Relaxed structures from a DFT study of Rh on Ti's site in PbTiO3 (P4mm)

They can include metastable forms and reference structures, such as a clean host or a free molecule. Learned potentials proposed many of the starting structures, and made any amorphous part.

A periodic cell (O36Pb12RhTi11, charge -1), relaxed in r2SCAN with forces of up to 0.23 eV/Å left:
60
Lattice="7.6846 -3.8423 4.4826 3.8423 7.6846 -4.4826 -3.8423 7.6846 4.4826" pbc="T T T"
Pb 3.807 7.641 -4.332
O 3.819 5.72 -2.768
Ti 5.785 5.731 -2.361
O 5.778 5.739 -0.589
O 1.899 5.777 -0.554
O 1.889 9.629 -0.586
O 1.906 1.901 -0.426
Pb 3.926 7.791 -0.007
Pb -0.052 3.895 0.134
Pb 3.875 3.9 0.115
Pb 7.684 3.855 0.108
Pb -0.021 7.715 0.136
Pb 0.001 11.489 0.144
O 7.673 5.781 1.646
O 5.775 7.72 1.636
O 1.92 -0.1 1.69
O 5.786 -0.031 1.705
O -0.099 1.929 1.697
O 3.938 1.913 1.687
O 7.692 1.895 1.685
O 9.568 3.827 1.706
O 1.93 3.945 1.684
O 5.791 3.86 1.687
O -0.019 5.802 1.704
O 3.871 5.804 1.661
O 1.922 7.716 1.657
O 3.863 9.608 1.652
O 1.914 11.495 1.682
Rh 1.922 1.925 1.805
O -0.024 9.596 1.76
Ti 5.77 1.923 2.135
Ti 1.945 5.796 2.113
Ti 5.779 5.788 2.116
Ti 9.577 5.787 2.123
Ti 9.592 1.911 2.174
Ti 1.931 9.602 2.151
Ti 5.768 9.606 2.161
O 1.94 1.951 3.802
O 5.753 -1.961 3.909
O 5.775 1.935 3.908
O -1.957 5.746 3.91
O 1.955 5.793 3.89
O 5.792 5.805 3.87
O 1.972 9.589 3.907
O 5.777 9.589 3.916
Pb 3.745 0.107 4.473
Pb 0.099 3.732 4.47
Pb 3.749 3.75 4.492
Pb 0.042 7.616 4.606
Pb 3.864 7.635 4.624
O 3.826 1.941 6.136
O 1.929 3.822 6.136
O 5.731 0.036 6.162
O 5.753 3.863 6.229
O 0.024 5.721 6.16
O 3.855 5.743 6.228
O 5.745 7.647 6.248
Ti 5.746 1.928 6.638
Ti 1.926 5.741 6.639
Ti 5.738 5.736 6.737

A periodic cell (O36Pb12RhTi11, charge +1, atomic moments summing to 1.9 μB), relaxed in r2SCAN with forces of up to 0.35 eV/Å left:
60
Lattice="7.6846 -3.8423 4.4826 3.8423 7.6846 -4.4826 -3.8423 7.6846 4.4826" pbc="T T T"
Pb 3.775 7.619 -4.393
O 3.826 5.735 -2.777
Ti 5.768 5.751 -2.372
O 5.785 5.775 -0.613
O 1.908 9.621 -0.599
O 1.923 5.817 -0.548
O 1.919 1.919 -0.372
Pb 7.681 3.845 0.1
Pb 3.911 3.911 0.057
Pb -0.027 7.715 0.136
Pb 3.834 7.694 0.084
Pb 7.681 7.693 0.088
Pb -0.019 11.485 0.144
Pb 3.837 11.513 0.095
O 1.921 -0.043 1.602
O -0.046 1.925 1.61
O 3.887 1.916 1.589
O 1.927 3.888 1.598
O 3.857 5.794 1.643
O 5.769 -0.026 1.7
O 7.684 1.906 1.712
O 9.584 3.836 1.697
O 5.773 3.863 1.674
O -0.017 5.783 1.7
O 7.681 5.786 1.666
O 1.929 7.699 1.678
O 5.77 7.714 1.654
O 3.864 9.603 1.668
O 1.927 11.509 1.687
Rh 1.925 1.923 1.821
O -0.021 9.595 1.787
Ti 5.778 1.931 2.121
Ti 1.93 5.779 2.111
Ti 5.767 5.78 2.128
Ti 9.585 5.771 2.125
Ti 9.598 1.926 2.177
Ti 1.942 9.6 2.166
Ti 5.767 9.595 2.201
Ti -1.921 9.606 2.299
O 1.932 1.924 3.602
O 5.721 -1.93 3.918
O 5.75 1.946 3.882
O -1.934 5.704 3.926
O 1.96 5.756 3.872
O 5.754 5.769 3.886
O 1.978 9.59 3.919
O 5.766 9.575 3.959
Pb 7.613 0.083 4.557
Pb 3.873 3.872 4.62
Pb 0.086 7.614 4.551
Pb 3.869 7.651 4.629
O 5.738 0.023 6.141
O 0.013 5.726 6.132
O 3.826 1.93 6.168
O 1.923 3.816 6.169
O 5.746 3.868 6.247
O 3.862 5.736 6.245
O 5.745 7.649 6.282
Ti 1.92 5.745 6.647
Ti 5.746 1.919 6.654

A periodic cell (O36Pb12RhTi11, charge +3), relaxed in r2SCAN with forces of up to 0.28 eV/Å left:
60
Lattice="7.6846 -3.8423 4.4826 3.8423 7.6846 -4.4826 -3.8423 7.6846 4.4826" pbc="T T T"
Pb 3.79 7.589 -4.394
O 3.844 5.738 -2.797
Ti 5.766 5.707 -2.375
O 5.757 5.726 -0.611
O 1.949 5.788 -0.558
O 1.919 9.62 -0.618
O 1.953 1.914 -0.372
Pb 7.693 3.844 0.104
Pb 3.909 3.933 0.095
Pb -0.062 3.965 0.08
Pb -0.027 7.728 0.127
Pb 3.847 7.721 0.069
Pb 7.673 7.706 0.101
Pb -0.02 11.459 0.125
Pb 3.864 11.464 0.106
O 0 1.94 1.542
O 1.924 -0.022 1.634
O 3.806 1.918 1.609
O 1.918 3.877 1.597
O 5.734 -0.012 1.708
O 7.691 1.912 1.713
O 5.745 3.848 1.684
O 9.615 3.844 1.688
O -0.005 5.776 1.687
O 3.842 5.778 1.654
O 7.678 5.782 1.666
O 1.934 7.702 1.687
O 5.764 7.709 1.661
O 3.859 9.604 1.668
O 1.937 11.496 1.682
Rh 1.904 1.931 1.801
O -0.013 9.596 1.775
Ti 5.824 1.926 2.113
Ti 1.919 5.816 2.123
Ti 5.752 5.786 2.139
Ti 9.562 5.77 2.106
Ti 9.626 1.913 2.163
Ti 1.932 9.594 2.185
Ti 5.772 9.597 2.201
Ti -1.906 9.605 2.298
O 1.801 1.971 3.611
O 5.722 -1.953 3.921
O 5.812 1.924 3.873
O -1.907 5.735 3.929
O 1.921 5.796 3.889
O 5.754 5.784 3.892
O 1.933 9.594 3.945
O 5.782 9.601 3.962
Pb 3.865 3.872 4.617
Pb 0.076 7.586 4.592
Pb 3.875 7.641 4.64
O 5.757 0.017 6.123
O 0.003 5.725 6.117
O 3.832 1.925 6.17
O 1.918 3.819 6.157
O 5.753 3.867 6.241
O 3.859 5.744 6.249
O 5.755 7.65 6.276
Ti 5.752 1.932 6.653
Ti 1.93 5.738 6.651

A periodic cell (O36Pb12RhTi11, charge +3, atomic moments summing to 1.9 μB), relaxed in r2SCAN with forces of up to 0.38 eV/Å left:
60
Lattice="7.6846 -3.8423 4.4826 3.8423 7.6846 -4.4826 -3.8423 7.6846 4.4826" pbc="T T T"
O 3.844 5.757 -2.789
Ti 5.775 5.709 -2.379
O 5.778 5.738 -0.616
O 1.906 9.616 -0.593
O 1.952 5.792 -0.538
O 1.929 1.92 -0.391
Pb 7.687 3.845 0.126
Pb 11.444 3.753 0.091
Pb 3.93 3.926 0.072
Pb -0.036 7.723 0.136
Pb 3.834 7.706 0.078
Pb 7.676 7.683 0.106
Pb -0.024 11.475 0.14
Pb 3.845 11.504 0.086
O 1.915 0.001 1.582
O -0.007 1.927 1.586
O 3.843 1.917 1.581
O 1.928 3.841 1.563
O 3.844 5.766 1.648
O 5.752 -0.01 1.7
O 7.691 1.913 1.725
O 5.753 3.848 1.689
O 9.608 3.845 1.703
O -0.007 5.758 1.697
O 7.673 5.775 1.682
O 1.934 7.697 1.693
O 5.758 7.706 1.67
O 3.86 9.604 1.66
O 1.929 11.511 1.691
Rh 1.918 1.921 1.793
O -0.012 9.597 1.779
Ti 5.805 1.927 2.123
Ti 1.925 5.814 2.105
Ti 5.746 5.788 2.145
Ti 9.558 5.767 2.132
Ti 9.621 1.913 2.189
Ti 1.942 9.603 2.169
Ti 5.764 9.601 2.198
Ti -1.919 9.606 2.295
O 1.92 1.936 3.59
O 5.725 -1.937 3.923
O 5.787 1.922 3.888
O -1.936 5.735 3.928
O 1.941 5.778 3.869
O 5.745 5.777 3.901
O 1.966 9.606 3.93
O 5.783 9.603 3.963
Pb 0.1 7.6 4.549
Pb 7.589 0.1 4.563
Pb 3.87 3.876 4.619
Pb 3.871 7.649 4.643
O 5.749 0.007 6.147
O 0.004 5.752 6.126
O 3.82 1.924 6.156
O 1.917 3.825 6.168
O 5.748 3.862 6.238
O 3.858 5.743 6.233
O 5.755 7.659 6.274
Ti 1.92 5.741 6.646
Ti 5.742 1.931 6.656

A periodic cell (O36Pb12RhTi11, charge -3), relaxed in r2SCAN with forces of up to 0.17 eV/Å left:
60
Lattice="7.6846 -3.8423 4.4826 3.8423 7.6846 -4.4826 -3.8423 7.6846 4.4826" pbc="T T T"
Pb 3.869 7.71 -4.367
O 3.852 5.719 -2.835
Ti 5.774 5.758 -2.302
O 1.927 5.672 -0.681
O 1.97 9.61 -0.558
O 5.732 5.745 -0.521
Pb 0.061 7.642 0.049
Pb 0.034 11.569 0.041
Pb 0.055 3.789 0.138
Pb 7.701 3.85 0.113
Pb 3.97 7.814 0.095
Pb 7.573 7.786 0.115
O 5.733 9.588 0.106
Pb 3.938 11.421 0.101
Pb 3.77 3.817 0.182
O 0.008 9.603 1.541
O 7.689 1.911 1.625
O 5.79 0.009 1.67
O -0.094 1.918 1.746
O 5.793 3.838 1.705
O 9.576 3.838 1.679
O 0.026 5.798 1.655
O 3.856 5.785 1.735
O 7.673 5.766 1.689
O 1.914 7.709 1.672
O 1.908 11.517 1.665
O 1.897 -0.104 1.786
O 1.927 3.959 1.82
Rh 1.922 1.93 1.902
O 3.94 1.928 1.886
O 5.77 7.652 1.852
O 3.789 9.61 1.856
Ti 9.621 1.9 2.033
Ti 9.621 5.779 2.142
Ti 1.866 9.618 2.135
Ti 5.765 9.623 2.123
Ti 5.759 1.908 2.18
Ti 5.763 5.736 2.182
Ti 1.929 5.786 2.189
O -1.948 9.543 3.597
O 5.841 -1.862 3.906
O 5.776 5.706 3.943
O -1.844 5.842 3.883
O 1.774 9.622 3.904
O 5.829 1.861 3.961
O 1.859 5.801 3.963
O 5.794 9.664 3.966
Pb 3.686 3.686 4.513
Pb 3.813 7.724 4.526
Pb -0.099 7.734 4.651
O 5.772 3.8 6.018
O 3.8 5.762 6.03
O 5.754 7.686 6.004
O 5.759 0.026 6.194
O 0.009 5.748 6.232
O 3.886 1.93 6.285
O 1.924 3.889 6.285
Ti 5.733 5.729 6.349
Ti 5.807 1.933 6.595
Ti 1.926 5.802 6.619

A periodic cell (O36Pb12RhTi11, charge -2, atomic moments summing to 1 μB), relaxed in r2SCAN with forces of up to 0.14 eV/Å left:
60
Lattice="7.6846 -3.8423 4.4826 3.8423 7.6846 -4.4826 -3.8423 7.6846 4.4826" pbc="T T T"
Pb 3.827 7.665 -4.346
O 3.826 5.717 -2.801
Ti 5.77 5.732 -2.323
O 1.909 1.908 -0.64
O 1.912 5.719 -0.593
O 5.737 5.716 -0.55
O 1.912 9.61 -0.573
Pb 3.96 7.815 0.035
Pb 3.939 11.421 0.044
Pb 7.691 3.843 0.104
Pb 0.012 7.686 0.104
Pb 7.581 7.796 0.051
Pb 0.003 11.533 0.085
Pb -0.008 3.841 0.158
Pb 3.826 3.865 0.172
O 1.903 -0.116 1.745
O 5.796 -0.007 1.69
O -0.112 1.916 1.727
O 7.7 1.903 1.653
O 5.797 3.845 1.706
O 9.57 3.822 1.691
O 0.004 5.803 1.693
O 3.863 5.789 1.718
O 7.67 5.766 1.66
O 1.915 7.715 1.675
O 5.776 7.671 1.728
O -0.01 9.608 1.66
O 3.817 9.608 1.74
O 1.911 11.505 1.667
O 3.944 1.913 1.804
O 1.92 3.957 1.77
Rh 1.912 1.918 1.939
Ti 9.605 1.903 2.132
Ti 9.585 5.779 2.136
Ti 1.896 9.611 2.147
Ti 5.767 9.615 2.075
Ti 5.772 1.917 2.169
Ti 1.937 5.799 2.16
Ti 5.772 5.76 2.155
O 5.8 -1.922 3.91
O 5.823 1.9 3.943
O -1.909 5.795 3.904
O 1.907 5.815 3.936
O 5.803 5.769 3.915
O 1.887 9.616 3.913
O 5.793 9.627 3.864
O 1.905 1.92 4.292
Pb 3.723 3.729 4.516
Pb -0.028 7.663 4.649
Pb 3.845 7.682 4.57
O 5.765 3.842 6.139
O 3.836 5.758 6.131
O 5.75 7.676 6.124
O 5.743 0.028 6.189
O 3.872 1.938 6.189
O 1.93 3.871 6.196
O 0.015 5.738 6.205
Ti 5.782 1.931 6.624
Ti 5.74 5.742 6.566
Ti 1.929 5.777 6.632

A periodic cell (O36Pb12RhTi11, atomic moments summing to 0.9 μB), relaxed in r2SCAN with forces of up to 0.20 eV/Å left:
60
Lattice="7.6846 -3.8423 4.4826 3.8423 7.6846 -4.4826 -3.8423 7.6846 4.4826" pbc="T T T"
Pb 3.81 7.62 -4.362
O 3.825 5.718 -2.77
Ti 5.776 5.744 -2.353
O 1.908 5.807 -0.564
O 5.786 5.755 -0.587
O 1.912 9.627 -0.617
O 1.915 1.909 -0.403
Pb 3.877 7.734 0.043
Pb 7.637 7.727 0.044
Pb -0.048 3.924 0.099
Pb 3.874 3.916 0.085
Pb 7.681 3.852 0.102
Pb -0.022 7.718 0.135
Pb -0.005 11.482 0.148
Pb 3.877 11.481 0.063
O -0.048 1.932 1.627
O 3.894 1.913 1.605
O 1.923 -0.091 1.665
O 5.769 -0.028 1.702
O 7.682 1.904 1.699
O 9.587 3.834 1.69
O 1.927 3.937 1.654
O 5.774 3.862 1.674
O -0.02 5.802 1.701
O 3.864 5.809 1.657
O 7.681 5.782 1.656
O 1.923 7.713 1.668
O 5.775 7.715 1.651
O 3.866 9.602 1.666
O 1.924 11.495 1.68
Rh 1.925 1.926 1.822
O -0.024 9.595 1.775
Ti 5.77 1.929 2.115
Ti 1.938 5.787 2.124
Ti 5.771 5.781 2.125
Ti 9.587 5.781 2.103
Ti 9.594 1.922 2.164
Ti 1.939 9.598 2.166
Ti 5.769 9.597 2.192
Ti -1.935 9.593 2.275
O 1.944 1.929 3.695
O 5.734 -1.94 3.92
O 5.748 1.949 3.877
O -1.945 5.711 3.914
O 1.96 5.778 3.893
O 5.768 5.78 3.88
O 1.978 9.586 3.92
O 5.772 9.576 3.947
Pb 3.81 3.826 4.561
Pb 0.055 7.606 4.58
Pb 3.865 7.643 4.627
O 5.74 0.031 6.136
O 0.019 5.71 6.147
O 3.823 1.933 6.153
O 1.93 3.817 6.167
O 5.741 3.864 6.24
O 3.855 5.74 6.24
O 5.741 7.649 6.267
Ti 5.744 1.922 6.641
Ti 1.924 5.744 6.649

A periodic cell (O36Pb12RhTi11, charge +2, atomic moments summing to 2.8 μB), relaxed in r2SCAN with forces of up to 0.28 eV/Å left:
60
Lattice="7.6846 -3.8423 4.4826 3.8423 7.6846 -4.4826 -3.8423 7.6846 4.4826" pbc="T T T"
O 3.843 5.755 -2.781
Ti 5.774 5.725 -2.375
O 5.781 5.757 -0.617
O 1.902 9.619 -0.594
O 1.939 5.807 -0.544
O 1.919 1.919 -0.385
Pb 3.92 3.922 0.039
Pb 7.686 3.846 0.104
Pb 11.449 3.762 0.074
Pb -0.034 7.72 0.132
Pb 3.833 7.699 0.085
Pb 7.676 7.686 0.098
Pb -0.022 11.481 0.141
Pb 3.842 11.509 0.097
O 1.921 -0.009 1.595
O -0.007 1.925 1.614
O 3.849 1.915 1.585
O 1.927 3.854 1.586
O 3.845 5.773 1.645
O 5.753 -0.011 1.699
O 7.691 1.917 1.726
O 5.75 3.849 1.676
O 9.609 3.847 1.697
O -0.01 5.763 1.697
O 7.672 5.775 1.683
O 1.93 7.698 1.686
O 5.76 7.706 1.669
O 3.861 9.602 1.67
O 1.929 11.51 1.692
Rh 1.924 1.923 1.801
O -0.018 9.594 1.785
Ti 5.801 1.93 2.122
Ti 1.925 5.801 2.108
Ti 5.751 5.779 2.14
Ti 9.561 5.768 2.133
Ti 9.613 1.925 2.182
Ti 1.941 9.6 2.172
Ti 5.765 9.598 2.204
Ti -1.92 9.607 2.293
O 1.945 1.933 3.599
O 5.726 -1.926 3.922
O 5.765 1.932 3.883
O -1.93 5.717 3.926
O 1.945 5.772 3.868
O 5.74 5.764 3.895
O 1.966 9.595 3.927
O 5.776 9.592 3.965
Pb 7.599 0.095 4.541
Pb 0.101 7.602 4.534
Pb 3.869 3.871 4.624
Pb 3.873 7.654 4.632
O 5.752 0.007 6.143
O 0.007 5.746 6.127
O 3.823 1.919 6.17
O 1.919 3.822 6.175
O 5.747 3.862 6.245
O 3.858 5.744 6.241
O 5.754 7.658 6.282
Ti 1.921 5.746 6.649
Ti 5.746 1.922 6.654

A periodic cell (O69Pb23RhTi22, charge -1), relaxed in r2SCAN:
115
Lattice="-11.5269 3.8423 0 0 -11.5269 4.4826 -3.8423 7.6846 8.9651" pbc="T T T"
Pb -0.04 -0.042 0.107
O -3.853 -1.954 1.66
O -9.606 -0.025 1.657
O -5.756 -0.02 1.668
O -1.953 -0.028 1.667
O -11.546 1.876 1.661
O -7.669 1.883 1.673
O -3.852 1.898 1.653
O -9.613 3.747 1.667
Ti -9.608 -1.925 2.146
Ti -5.767 -1.931 2.122
Ti -1.933 -1.94 2.122
Ti -9.608 1.908 2.118
Ti -5.755 1.907 2.136
Ti -1.931 1.918 2.125
O -9.606 5.771 3.796
O -5.74 -5.769 3.893
O -1.923 -5.774 3.879
O -9.609 -1.897 3.899
O -5.77 -1.933 3.881
O -1.934 -1.942 3.875
O -9.608 1.916 3.883
O -5.748 1.905 3.889
O -1.924 1.917 3.89
O -9.612 -5.77 4.028
Pb -11.435 3.939 4.466
Pb -7.777 3.943 4.471
Pb -7.65 -7.724 4.605
Pb -3.844 -7.683 4.582
Pb -11.569 -3.802 4.614
Pb -7.65 -3.793 4.62
Pb -3.836 -3.825 4.582
Pb -11.529 0.035 4.577
Pb -7.676 0.035 4.584
Pb -3.827 0.013 4.571
Pb -3.838 3.853 4.575
O -11.623 -5.772 6.149
O -3.836 -5.743 6.144
O -1.93 -3.818 6.146
O -3.831 -1.89 6.145
O -9.609 0.022 6.143
O -5.75 0.021 6.144
O -11.518 1.937 6.133
O -7.691 1.934 6.148
O -3.839 1.934 6.141
O -13.438 3.861 6.123
O -9.605 3.86 6.117
O -5.76 3.859 6.133
O -11.512 5.769 6.116
O -7.7 5.771 6.123
O -13.441 7.68 6.138
O -5.734 -7.702 6.168
O -1.954 -7.665 6.171
O -7.593 -5.761 6.167
O -5.735 -3.811 6.171
O -9.608 -3.746 6.168
O -11.547 -1.883 6.163
O -7.665 -1.878 6.176
Rh -9.608 -5.764 6.271
Ti -5.755 -5.752 6.616
Ti -1.931 -5.732 6.621
Ti -9.608 -1.902 6.613
Ti -5.743 -1.892 6.622
Ti -1.899 -1.885 6.583
Ti -9.608 1.933 6.59
Ti -5.776 1.95 6.582
Ti -13.443 5.766 6.579
Ti -9.611 5.762 6.615
Ti -5.764 5.767 6.575
O -5.765 1.932 8.345
O -13.434 1.953 8.345
O -13.436 5.744 8.342
O -5.771 5.757 8.338
O -5.755 -5.749 8.383
O -13.466 -1.872 8.378
O -9.616 -1.902 8.381
O -5.725 -1.884 8.38
O -9.626 1.937 8.352
O -9.62 5.747 8.368
O -13.433 9.559 8.352
Pb -11.435 -3.934 8.949
Pb -7.782 -3.937 8.949
Pb -7.688 3.821 9.05
Pb -3.845 3.819 9.044
Pb -3.841 -3.824 9.083
Pb -11.548 0.001 9.077
Pb -7.687 -0.014 9.052
Pb -3.833 -0.017 9.076
Pb -11.552 3.814 9.08
Pb -11.537 7.669 9.055
Pb -7.691 7.68 9.051
O -3.834 -5.754 10.631
O -9.611 -3.854 10.605
O -5.763 -3.842 10.625
O -11.524 -1.913 10.62
O -7.698 -1.916 10.618
O -9.615 0.006 10.632
O -5.766 -0.006 10.629
O -7.691 1.911 10.631
O -3.842 1.91 10.639
O -9.616 3.827 10.637
O -5.777 3.821 10.621
O -11.534 5.749 10.644
O -3.828 -1.918 10.694
O -13.447 0.02 10.694
O -11.552 1.921 10.7
O -13.45 3.82 10.699
Ti -13.428 -1.944 11.075
Ti -9.611 -1.927 11.062
Ti -5.792 -1.94 11.076
Ti -9.611 1.916 11.104
Ti -5.77 1.911 11.086
Ti -13.457 1.915 11.2
O -9.618 -1.933 12.823
O -5.809 -1.936 12.834

A periodic cell (O69Pb23RhTi22, charge +1, atomic moments summing to 1.9 μB), relaxed in r2SCAN with forces of up to 0.10 eV/Å left:
115
Lattice="-11.5269 3.8423 0 0 -11.5269 4.4826 -3.8423 7.6846 8.9651" pbc="T T T"
Pb -0.06 -0.065 0.076
O -9.604 3.803 1.598
O -3.839 -1.934 1.697
O -9.604 -0.009 1.695
O -5.756 -0.001 1.701
O -1.929 -0.01 1.68
O -11.533 1.905 1.675
O -7.673 1.909 1.684
O -3.842 1.915 1.697
Ti -5.754 -1.919 2.145
Ti -1.919 -1.924 2.148
Ti -9.604 1.909 2.124
Ti -1.932 1.922 2.129
Ti -9.602 -1.921 2.171
Ti -5.76 1.922 2.154
O -9.598 5.76 3.606
O -5.718 -5.765 3.921
O -1.923 -5.758 3.903
O -9.606 -1.884 3.926
O -5.752 -1.915 3.907
O -1.908 -1.909 3.907
O -9.601 1.934 3.879
O -5.769 1.932 3.913
O -1.909 1.921 3.884
O -9.603 -5.765 4.087
Pb -7.61 -7.742 4.565
Pb -3.835 -7.677 4.597
Pb -11.588 -3.772 4.571
Pb -7.614 -3.772 4.571
Pb -3.821 -3.823 4.598
Pb -11.529 0.026 4.592
Pb -7.674 0.02 4.597
Pb -3.838 0.007 4.591
Pb -11.536 3.835 4.587
Pb -7.671 3.831 4.59
Pb -3.837 3.844 4.591
O -11.564 -5.765 6.085
O -7.637 -5.759 6.089
O -9.601 -3.796 6.094
O -5.742 -7.689 6.172
O -1.929 -7.668 6.179
O -3.831 -5.746 6.186
O -5.744 -3.821 6.174
O -1.917 -3.827 6.182
O -11.53 -1.897 6.171
O -7.668 -1.896 6.178
O -3.831 -1.895 6.181
O -9.603 0.021 6.179
O -5.753 0.014 6.179
O -11.52 1.945 6.156
O -7.683 1.942 6.17
O -3.829 1.934 6.178
O -5.769 3.846 6.152
O -13.429 3.851 6.152
O -9.6 3.867 6.153
O -11.503 5.766 6.153
O -7.703 5.769 6.154
O -13.429 7.68 6.155
Rh -9.6 -5.76 6.304
Ti -5.739 -5.751 6.619
Ti -1.913 -5.744 6.642
Ti -9.601 -1.896 6.617
Ti -5.747 -1.905 6.641
Ti -1.915 -1.911 6.632
Ti -9.607 1.938 6.629
Ti -5.751 1.923 6.63
Ti -13.435 5.759 6.625
Ti -5.771 5.762 6.606
Ti -9.605 5.762 6.68
O -5.764 -5.751 8.375
O -13.434 -1.907 8.403
O -9.603 -1.918 8.373
O -5.748 -1.922 8.402
O -13.438 1.932 8.389
O -9.622 1.935 8.387
O -5.753 1.919 8.388
O -13.434 5.744 8.384
O -9.611 5.753 8.434
O -5.772 5.758 8.365
O -13.44 9.563 8.383
Pb -11.537 -3.832 9.071
Pb -7.667 -3.825 9.065
Pb -3.817 -3.824 9.102
Pb -11.536 0.022 9.103
Pb -7.683 0.008 9.072
Pb -3.821 -0.013 9.109
Pb -11.544 3.82 9.12
Pb -7.68 3.835 9.087
Pb -3.844 3.822 9.075
Pb -11.527 7.669 9.086
Pb -7.693 7.684 9.084
O -9.603 -3.863 10.634
O -5.767 -3.84 10.638
O -11.524 -1.929 10.638
O -7.684 -1.93 10.629
O -3.839 -5.761 10.658
O -3.817 -1.928 10.731
O -13.44 0.02 10.729
O -9.605 -0.003 10.661
O -5.76 -0.004 10.661
O -11.546 1.917 10.739
O -7.683 1.914 10.656
O -3.835 1.912 10.668
O -13.447 3.815 10.741
O -9.607 3.834 10.677
O -5.762 3.837 10.658
O -11.528 5.756 10.679
Ti -13.445 -1.926 11.111
Ti -9.6 -1.933 11.089
Ti -5.764 -1.918 11.114
Ti -9.595 1.92 11.132
Ti -5.764 1.925 11.108
Ti -13.445 1.918 11.246
O -9.599 -1.935 12.848
O -5.801 -1.926 12.868

A periodic cell (O69Pb23RhTi22, charge -3), relaxed in r2SCAN:
115
Lattice="-11.5269 3.8423 0 0 -11.5269 4.4826 -3.8423 7.6846 8.9651" pbc="T T T"
Pb -11.488 3.89 0.161
O -3.846 -1.941 1.669
O -9.615 -0.019 1.665
O -5.761 -0.003 1.667
O -1.959 -0.019 1.705
O -11.541 1.879 1.709
O -7.684 1.888 1.702
O -3.86 1.91 1.659
O -9.623 3.73 1.794
Ti -9.622 -1.937 2.073
Ti -5.775 -1.926 2.085
Ti -1.919 -1.922 2.142
Ti -5.773 1.931 2.134
Ti -9.609 1.913 2.185
Ti -1.931 1.914 2.166
O -9.643 -5.791 3.617
O -9.613 -1.983 3.834
O -5.796 -1.945 3.847
O -5.842 -5.762 3.852
O -1.917 -5.786 3.885
O -1.933 -1.935 3.9
O -5.761 1.918 3.892
O -1.921 1.923 3.946
O -9.616 1.914 3.963
Pb -3.86 -7.694 4.595
Pb -11.49 -3.91 4.631
Pb -7.757 -3.902 4.635
Pb -3.87 -3.844 4.578
Pb -11.534 0.005 4.589
Pb -7.691 0.002 4.569
Pb -3.834 0.003 4.578
Pb -3.855 3.849 4.584
Pb -11.4 3.979 4.561
Pb -7.802 3.971 4.57
O -9.621 5.766 4.582
Pb -7.776 -7.631 4.653
O -3.844 -5.754 6.123
O -1.946 -3.837 6.133
O -7.685 -1.897 6.145
O -3.851 -1.912 6.125
O -9.61 -0.01 6.132
O -5.763 0.005 6.128
O -7.694 1.907 6.14
O -3.869 1.922 6.145
O -5.744 -7.689 6.183
O -1.959 -7.685 6.155
O -11.642 -5.771 6.243
O -5.745 -3.832 6.159
O -11.545 -1.895 6.165
O -11.534 1.903 6.169
O -13.472 3.85 6.168
O -5.761 3.854 6.17
O -13.466 7.686 6.164
O -7.593 -5.757 6.313
O -9.614 -3.746 6.27
O -9.611 3.799 6.303
O -11.583 5.766 6.312
O -7.64 5.773 6.295
Rh -9.615 -5.767 6.38
Ti -1.931 -5.774 6.591
Ti -9.614 -1.933 6.642
Ti -5.784 -1.922 6.591
Ti -1.918 -1.907 6.579
Ti -9.608 1.897 6.613
Ti -5.796 1.943 6.583
Ti -13.484 5.773 6.629
Ti -9.611 5.774 6.589
Ti -5.739 5.775 6.637
Ti -5.78 -5.766 6.653
O -13.47 -1.943 8.346
O -5.794 -1.911 8.345
O -13.466 1.919 8.341
O -5.793 1.924 8.344
O -13.442 9.661 8.334
O -5.748 -5.769 8.437
O -9.604 -1.921 8.425
O -9.581 1.861 8.377
O -13.515 5.789 8.391
O -9.597 5.772 8.441
O -5.714 5.776 8.403
Pb -11.422 -3.96 9.049
Pb -7.838 -3.975 9.039
Pb -3.902 -3.872 9.007
Pb -11.514 -0.048 9.005
Pb -3.889 0.02 9.002
Pb -11.492 3.884 8.981
Pb -7.706 3.863 9.04
Pb -11.512 7.687 9.049
Pb -7.698 -0.023 9.063
Pb -3.855 3.86 9.074
Pb -7.707 7.657 9.057
O -3.884 -1.915 10.506
O -13.46 -0.029 10.503
O -11.516 1.922 10.513
O -13.462 3.863 10.507
O -3.834 -5.761 10.624
O -5.755 -3.847 10.639
O -11.525 -1.907 10.632
O -9.62 0.008 10.628
O -5.774 0.003 10.615
O -7.702 1.916 10.644
O -3.871 1.919 10.617
O -9.618 3.835 10.602
O -5.786 3.83 10.639
O -11.537 5.758 10.601
O -7.698 -1.906 10.667
O -9.614 -3.788 10.784
Ti -13.465 1.914 10.858
Ti -13.434 -1.922 11.055
Ti -9.618 -1.892 11.13
Ti -5.781 -1.939 11.058
Ti -9.637 1.92 11.056
Ti -5.782 1.914 11.094
O -5.72 -1.922 12.817
O -9.641 -1.866 12.894
